[DFT (PBE)] GeS (space group R3m), +2% uniaxial strain along [0001], other dimensions held: energy relative to the unstrained cell = 0.845 meV/atom, uniaxial stress, positive in tension = 0.631 GPa
[GLLB-SC] Zn₃CdF₈ (space group Pm3̄m): calculated band gap = 6.02 eV
[PBEsol+D3] Ga₃PO₇ (space group R3m), +3% biaxial strain in the (0001) plane: electron effective mass = 0.31 electron masses
[DFT (r2SCAN)] Pb₂HfTiO₆ (space group I4mm): calculated band gap = 2.64 eV
[DFT (PBE)] W2MoO9 (space group Cmmm), +3.38% shear strain between [010] and [100] (remark: doubtful: the gap is so narrow that the bands may be crossed or inverted): calculated band gap = 0.10 eV
[DFT (LDA)] Ge₂Ti₂Te₅ (space group P3̄m1), +0.75% biaxial strain in the (11-20) plane: density of states within about 0.2 eV of the Fermi level = 0.722 states/eV per atom
[DFT (PBE)] fluorite HfO₂: volume = 11.0 Å³ per atom; vs experiment: volume = 11.15 Å³/atom (diffraction)
[DFT (PBEsol)] Zr₃N₂O₃ (space group Cmcm): lattice constant a = 4.034 Å, lattice constant b = 10.60 Å, lattice constant c = 10.59 Å, density = 5.132 g/cm³, mean distance to the nearest neighbour = 2.099 Å
[DFT (PBEsol)] GeSe, ultrathin sheet: ionization energy = 4.27 eV
[PBE+D3(BJ)] TaMoSe₄ (space group P6̄m2), -1.2% uniaxial strain along [1-100]: lattice constant a = 3.325 Å, lattice constant c = 12.68 Å, density = 8.047 g/cm³, mean distance to the nearest neighbour = 2.551 Å, shortest distance from Se to its first shell of neighbours = 2.531 Å, longest distance from Se to its first shell of neighbours = 2.580 Å
[MACE-MPA-0 (machine-learned potential)] TaSiC₂ (space group P6₃mc): formation energy = 0.04 eV per atom
[DFT (PBEsol)] In₂Ga₂SbBi₃ (space group Pm): volume = 27.0 Å³ per atom
[DFT (PBE)] K₂TaNbO₆ (space group R3m): electron effective mass = 0.56 electron masses
[DFT (PBE)] In₃Al₂As₅ (space group Imm2): calculated smallest direct gap = 0.465 eV
[DFT (r2SCAN)] K₂PdAs₂ (space group Cmcm) (remark: without LO-TO splitting): highest zone-center phonon = 287 cm⁻¹
[rSCAN] Na₂TiMoO₆ (space group R3), -1.5% biaxial strain in the (0001) plane: calculated band gap = 2.40 eV